crystal	space group	functional	formation enthalpy [eV per atom]	observed
LaIr2B2	P4/nmm	r2SCAN	-0.6	-
La2(CN2)3	R-3c	r²SCAN+rVV10	-0.9	La2(CN2)3 (phase not stated): formation enthalpy = -229 kcal/mol (298 K)
Rb2CuAuSe4	P4_2/mnm	r2SCAN	-0.7	-
NiMnO(AsO4)	C2/c	r²SCAN+U	-1.6	-
KAu3S2	P-3m1	r2SCAN	-0.5	-
YbAuBi	P63mc	r2SCAN	-0.7	-
RaCu2O4	Cmmm	r2SCAN	-1.4	-
Pd13Te5	I4/m	r2SCAN	-0.3	-
Cs2PtAs2	Pnma	r2SCAN	-0.7	-
LiFeAs	Pnma	r2SCAN	-0.4	-
RbBaNiO3	P2_1/m	HSE06	-1.7	-
Sr3Ca2Fe3O12	R3	r²SCAN+U	-2.3	-
RbKCoO3	Cmcm	r²SCAN+U	-1.3	-
CsPd3PbS2	R-3m	r2SCAN	-0.6	-
Ga2HfTe4	R-3m	r2SCAN	-0.7	-
MnCrTi2O6	P1	r²SCAN+U	-2.8	-
monoclinic AlNbO4	C2/m	r²SCANh	-3.1	-
BaSrTc2O6	P6_3/mmc	HSE06	-2.2	-
NaBaBi	Pnma	r²SCAN+rVV10	-1.0	-
Pb2MgF6	C2/c	HSE06	-2.8	-
RhGa	P6_3/mmc	r2SCAN	-0.5	RhGa (Pm-3m): formation enthalpy = -146.4 kJ/mol, or -0.7587 eV/atom (powder, high-temperature direct synthesis calorimetry)
CoPtO3	R-3	r²SCAN+U	-0.9	-
RbAuBr3Cl	C2	r²SCAN+rVV10	-0.9	-
BeSbF5	C2/m	r²SCAN+rVV10	-2.9	-
LiCdAlP2	P-4m2	r²SCAN+rVV10	-0.5	-
CePO4	C2/m	r²SCAN+U	-3.3	CePO4 (P21/c): formation enthalpy = -1964 kJ/mol (powder, 298 K, oxide melt solution calorimetry)
Rb5NaSe3	Amm2	r²SCAN+rVV10	-1.3	-
Tl2CuMnCl6	Cmmm	r²SCAN+U+rVV10	-1.2	-
La2Mn2FeGe5	P4mm	r2SCAN	-0.5	-
Ag5PS4Cl2	Amm2	PBE	-0.3	-
Co2O(PO4)	I4_1/amd	r2SCAN	-1.8	-
BaAuTeF	Cmme	r²SCAN+rVV10	-2.1	-